We ran PBEsol on the (100) surface of Ag$_3$AsS$_4$ (silver thioarsenate) (I-42m) (film thickness 14.1 Å) and found that its surface energy per unit area is 0.36 J m⁻².

When the point defect Tl$_\text{Al}$ (site 2 of 3) in Y$_2$MnPt$_3$Al$_4$ (C222) (substituted fraction x = 1/12) is calculated with HSE12s, the DOS near E$_F$ (about ±0.4 eV) is 0.483 states/eV per atom, the spin polarisation of the electronic states near the Fermi level is -2.61 %, the total spin moment m$_s$ of the cell is 11.84 μ_B and the maximum atom-resolved spin moment is 4.357 μ_B.

We ran r²SCAN+rVV10 on the point defect Cd$_\text{Cr}$ in Na$_3$CrH$_6$ (R-3) (substituted fraction x = 1/7) and found that its total spin moment m$_s$ of the cell is 17 μ_B and its maximum atom-resolved spin moment is 2.286 μ_B.

When a neutral Co-on-Ni antisite in FeCoNi4S8 (I-4m2) (28-atom cell) is calculated with PBEsol, the DOS near E$_F$ (about ±0.4 eV) is 0.515 states/eV per atom.

We ran HSE06 on Zr$_3$N$_2$ (11-20) (R3m) (film thickness 9.6 Å) and found that its computed energy gap is 0.00 eV.

When Sr$_4$FePtO$_8$ (Cmmm) is calculated with r²SCAN-L, the net magnetization is 0.29 μB per atom.

We ran LDA on PbSn$_4$S$_5$ (100) (I4) (film thickness 13.7 Å) and found that its electron affinity (EA) is 3.80 eV.

When Ir substituting for Ge in orthorhombic MgGeN2 (Pna21) (1 in 8) is calculated with optB88-vdW (remark: doubtful: it includes the strain energy of another functional's geometry), the substitutional energy is 4.07 eV.

When VW$_2$Si$_6$ (C222) is calculated with PET-OMAD-S (machine-learned potential), the frequency of the lowest Γ-point optical mode (negative values denote imaginary frequencies) is 147.7 1/cm.

As measured, bulk Ca2BN2Cl (Pnma) has a band gap of 3.99 eV (powder, diffuse reflectance). When Ca$_2$BN$_2$Cl (001) (Pnma) (film thickness 13.4 Å) is calculated with TASK, the computed energy gap is 1.44 eV.

We ran r²SCAN+rVV10 on Ni12AlAgCu2 (P-1) (remark: doubtful: it includes the strain energy of another functional's geometry) and found that its formation energy per atom is 0.00 eV per atom.

We ran rVV10 on a sheet of SbSeO (C2) (4 layers) and found that its effective mass of electrons is 0.46 mₑ.